LDA predicts that Ca2IrZnC (P4/mmm, #123) (remark: doubtful: it includes the strain energy of another functional's geometry) has a formation energy from the elements of -0.2 eV/atom.
r2SCAN predicts that GaAlNAs (R3m, #160) has an average volume per atom of 16 Å3/atom.
vdW-DF2 predicts that In4P2AsSb (P3m1, #156) has a C44 of 17.06 GPa, a Voigt-Reuss-Hill Poisson ratio ν_VRH of 0.275, an estimated Vickers hardness (empirical correlation) of 3.010 GPa, a polycrystalline longitudinal sound velocity of 3.726 km s⁻¹, a polycrystalline transverse sound velocity of 2.078 km s⁻¹ and an elastic Debye temperature θD of 216.3 K.
SevenNet-l3i5 (machine-learned potential) predicts that CaPtGa (P63/mmc, #194) has an average volume per atom of 22 Å3/atom. Experimentally, CaPtGa (Pnma) has a volume of 20.14 Å³/atom (diffraction).
HSE06 gives Re6AlGe (Pm-3, #200) a formation energy from the elements of 0.2 eV/atom.
LDA gives Hf2VS2Se4 (P3m1, #156) a DOS within ~0.2 eV of EF of 0.336 states/eV per atom, a spin polarization near the Fermi level of 78.75 % and a maximum local spin moment of 1.147 Bohr magnetons.
AM05 gives Sn3Ge3SeSTe4 (Cm, #8) (remark: doubtful: the cells may differ in a second way, such as a distortion that only some of them made, so their differences needn't come from the stated change) a calculated Eg of 0.2 eV.
AM05 predicts that GeTe2 (P41212, #92) has an average volume per atom of 33 Å3/atom.
rMS-RPBEl gives SrAl2Y (Fm-3m, #225) a DOS within ~0.2 eV of EF of 0.560 states/eV per atom and an average Fermi velocity of 5.560 10⁵ m/s.
HSE06+D3(BJ) predicts that Se4O9 (R-3, #148) (under biaxial strain of -2% in the (0001) plane) has a calculated min. direct gap of 3.584 eV.
PBEsol predicts that Mg2VO4 (C2/m, #12) has a mean distance d_avg of the 4 nearest atoms from the Mg site of 1.990 Å.
MACE-MPA-0 (machine-learned potential) predicts that ZrRuAuZn (I-4m2, #119) has a compression modulus of 166 GPa.
r2SCAN gives Ba4RhAsBrCl (P2/m, #10) (ε_[010] = +2%, uniaxial) a cell length a of 7.975 Å, a lattice parameter b of 4.730 Å, a unit cell dimension c of 8.151 Å, a crystallographic density Dx of 4.824 g/cm³, an average nearest-neighbor distance of 3.193 Å and a minimum distance from Rh to its nearest neighbors of 3.047 Å.
rVV10 gives ZrSn2S5Se (P3m1) (+1.6% biaxial strain in the (0001) plane) an energy relative to the unstrained structure of 4.982 meV/atom and a mean in-plane stress (negative in compression) of 2.026 GPa.
PBEsol predicts that SrLa2Al2 (Cmmm) has a polycrystalline longitudinal sound velocity of 3.456 km s⁻¹, a polycrystalline transverse sound velocity of 1.992 km s⁻¹ and an elastic Debye temperature θD of 205.3 K.
r2SCAN+SOC predicts that PdIn2 (I4/mcm, #140) has an average volume per atom of 21 Å3/atom.